{"compound": "Rh5NiCu4", "space_group": "P3m1, #156", "method": "HSEsol", "calculated E_gap [eV]": 0.00}
{"compound": "Mn2Ge", "space_group": "P-62m, #189", "method": "PBEsol+DMFT", "calculated E_gap [eV]": 0.00}
{"compound": "Zn5HgSe3Te3", "space_group": "P3m1", "system": "+4.5% shear strain between [11-20] and [1-100]", "method": "DFT-HSE06", "calculated E_gap [eV]": 1.05}
{"compound": "InGa2B3As6", "space_group": "P3m1, #156", "method": "DFT-HSE06", "calculated E_gap [eV]": 0.00}
{"compound": "C10H2CuF12O4", "space_group": "P-1", "system": "at 1 GPa", "method": "optB86b-vdW+U+SOC", "calculated E_gap [eV]": 2.13}
{"compound": "Mg3Al2Se6", "space_group": "R3", "method": "r2SCAN0", "calculated E_gap [eV]": 4.21}
{"compound": "CsKInBi", "space_group": "R3m, #160", "system": "at 2 GPa", "method": "HSE12s", "calculated E_gap [eV]": 0.71}
{"compound": "Nb4Co3Ni3Al2", "space_group": "Pm, #6", "method": "DFT-PBEsol", "calculated E_gap [eV]": 0.00}
{"compound": "FePd3Ni2", "space_group": "Cmmm", "method": "PBEsol+DMFT", "calculated E_gap [eV]": 0.00}
{"compound": "Pb2HgSe3", "space_group": "Immm, #71", "method": "DFT-r2SCAN", "calculated E_gap [eV]": 0.00}
{"compound": "TaNi2B4", "space_group": "Immm", "system": "at 3 GPa", "method": "DFT (LDA)", "calculated E_gap [eV]": 0.00}
{"compound": "Fe2Co2Cu5Au3", "space_group": "Cm, #8", "system": "-1.5% biaxial strain in the (001) plane", "method": "DFT-HSE06", "calculated E_gap [eV]": 0.00}
{"compound": "C24H12B2N4S4", "space_group": "P-1, #2", "system": "at 2 GPa", "method": "rVV10", "calculated E_gap [eV]": 0.54}
{"compound": "Ta8Nb2VMo", "space_group": "I4/mmm, #139", "method": "DFT-PBEsol", "calculated E_gap [eV]": 0.00}
{"compound": "MgZn3S4", "space_group": "P-43m, #215", "method": "DFT-HSE06", "calculated E_gap [eV]": 3.51, "experimental value": "Zn0.75Mg0.25S (alloy, P63mc): band gap 3.95 eV (film, 300 K, optical transmission)"}
{"compound": "C6H10Cl4N4Pt", "space_group": "P-1", "method": "HISS", "calculated E_gap [eV]": 4.71}
{"compound": "Cd6SnS3Se4", "space_group": "Cm", "system": "+1% biaxial strain in the (001) plane", "method": "DFT-PBEsol", "calculated E_gap [eV]": 0.00}
{"compound": "AgCuHgGeTe4", "space_group": "I-4, #82", "system": "-0.8% uniaxial strain along [110]", "method": "DFT-HSE06", "calculated E_gap [eV]": 0.23}
{"compound": "AgCuS", "space_group": "Cmcm, #63", "method": "DFT-r2SCAN", "calculated E_gap [eV]": 0.44, "experimental value": "AgCuS (room-temperature orthorhombic (beta), Cmc21): band gap 1.25 eV (powder, 300 K, diffuse reflectance)"}
{"compound": "ScTiSnN", "space_group": "P-6m2, #187", "method": "DFT-r2SCAN", "calculated E_gap [eV]": 0.00}
{"compound": "HfTiPt10", "space_group": "C2/m, #12", "method": "BEEF-vdW", "calculated E_gap [eV]": 0.00}
{"compound": "Ti4Ru", "space_group": "I4/m", "method": "DFT-r2SCAN", "calculated E_gap [eV]": 0.00}
{"compound": "In2O3", "space_group": "Cmc21, #36", "system": "-1.5% biaxial strain in the (001) plane", "method": "GW (G₀W₀@HSE06)", "calculated E_gap [eV]": 3.50, "experimental value": "unstrained In2O3 (bixbyite): band gap 2.9 eV (direct, dipole-forbidden)"}
{"compound": "Co2ClI5", "space_group": "Amm2, #38", "method": "optPBE-vdW", "calculated E_gap [eV]": 0.47}